DFT results

chromium(II) fluoride [P2_1/c, No. 14] was studied in r2SCAN+rVV10, where its computed energy gap equals 1.39 eV.
EuCd2P2 [P-3m1, No. 164] was studied in vdW-DF-cx, where its computed energy gap equals 0.00 eV. Measurements on it find a band gap of 1.23 eV (4 K, infrared transmission edge).
Within DFT-HSE06, calcium tungstate [I4_1/a, No. 88] is found to have a computed energy gap of 5.83 eV.
Within B3LYP, bromellite (beryllium oxide) (on the r2SCAN structure) is found to have a computed energy gap of 10.17 eV. In the lab, BeO (P63mc) shows a band gap of 10.6 eV (wurtzite).
layered perovskite neodymium dititanate was studied in HSEsol (remark: 4f levels left out), where its computed energy gap equals 4.56 eV.
Within vdW-DF2, Li2WO3(TeO3) [P2_1/c, No. 14] is found to have a computed energy gap of 3.50 eV.
Within DFT-r2SCAN, Pb3Bi2S6 [Cmcm, No. 63] is found to have a computed energy gap of 0.98 eV.
rocksalt cobalt(II) oxide was studied in AM05, where its computed energy gap equals 0.00 eV.